Calculated properties

Calculations on ordered Hf₀.₇₅Zr₀.₂₅N in #139 (+2.4% (110) biaxial strain) with PET-OMat-S (machine-learned potential) yield an energy relative to the unstrained cell of 18.28 meV/atom and a mean in-plane stress, positive in tension of 10.17 GPa.
Calculations on manganese(II) sulfide in #166 ([0001] axis strained uniaxially by -0.8%) with PBE+rVV10L+U yield a magnetic moment of 0.0 μB per atom.
Calculations on the hafnium tin oxide HfSnO₄ in #123 with PET-OMat-S (machine-learned potential) yield a volume of 11 Å³ per atom.
Calculations on Pr3NiGe2 in Pnma with GGA-PBE yield a lattice constant a of 11.89 Å, a lattice constant b of 4.309 Å and a lattice constant c of 11.80 Å.
Calculations on C15 NbCr₂ (+3% (001) biaxial strain) with GGA-PBE yield a density of states within about 0.2 eV of the Fermi level of 1.048 states/eV per atom, an energy relative to the unstrained cell of 15.60 meV/atom and a mean in-plane stress, positive in tension of 6.150 GPa.
With Stillinger-Weber (force field), we obtain for the cadmium mercury zinc selenide Cd₃Hg₃Zn₂Se₈ in #35 (+1.6% (001) biaxial strain) (remark: without LO-TO splitting) a highest zone-center phonon of 292 cm⁻¹.
Calculations on HfZrTiN3 in P-3m1 (P-3m1 order with 0% unlike pairs) with PET-OMAD-S (machine-learned potential) yield an energy relative to the P3m1 order of 5.424 meV/atom.
With GLLB-SC, we obtain for the yttrium scandium indium nitride YScInN₃ in #12 a hole mass (harmonic mean over directions) of 0.693 m_e.
Calculations on intermetallic Fe₄Co₃Pt in #65 with GGA-PBE yield a magnetic moment of 2.1 μB per atom.
With r²SCAN, we obtain for the thorium silicide Th₃Si₂ in #127 a density of 9.713 g/cm³, a mean distance to the nearest neighbour of 2.874 Å, a lattice constant a of 7.855 Å, a lattice constant c of 4.169 Å and a mean distance from the Si site to its first shell of neighbours of 2.498 Å. In the lab, it shows a density of 9.75 g/cm³ (theoretical density) and a = 7.841, c = 4.166 Å (tetragonal).
With GGA-PBEsol, we obtain for cubic indium(III) phosphide in #216 a volume of 25 Å³ per atom. In the lab, InP (F-43m) shows a volume of 25.41 Å³/atom (diffraction).
Calculations on AgCd2CCl in P4/mmm (+1.5% shear strain between [100] and [001]) with B3LYP yield a theoretical smallest direct gap of 2.030 eV.